First-principles data

SevenNet-0 (machine-learned potential) predicts that AgRh2Ru in P3m1, trigonal has a bulk modulus B_0 of 216 GPa. PET-OMAD-S (machine-learned potential) predicts that C3Si2Ti in I-4m2, tetragonal (biaxially strained by -0.5% in the (001) plane) has an isotropic average of the lattice thermal conductivity tensor at 300 K of 114.6 W/(m K), an in-plane (⊥ c) lattice thermal conductivity at 300 K of 140.8 W/(m K) and a directionally averaged lattice thermal conductivity at 300 K without isotope scattering of 127.5 W/(m K). PBEsol gives TeZn in F-43m, cubic a hole effective mass m_h* harmonically averaged over directions of 0.184 m₀, a polycrystalline shear modulus in the Voigt-Reuss-Hill approximation of 24.15 GPa, a VRH-averaged elastic modulus E of 62.74 GPa, an elastic tensor component C11 of 72.93 GPa and an elastic tensor component C12 of 41.61 GPa. Experiment gives it a hole mass of 0.65 m_e (zincblende, 300 K), a shear modulus of 23.5 GPa, a Young's modulus of 61.1 GPa, a C11 of 71.1 GPa (298 K) and a C12 of 40.7 GPa (300 K). PBEsol gives Heusler Cu2InTi in Fm-3m, cubic a cell parameter a of 6.165 Å, a calculated density of 8.213 g/cm3 and an average nearest-neighbor distance of 2.670 Å. As measured, it has a = 6.228 Å (X-ray diffraction).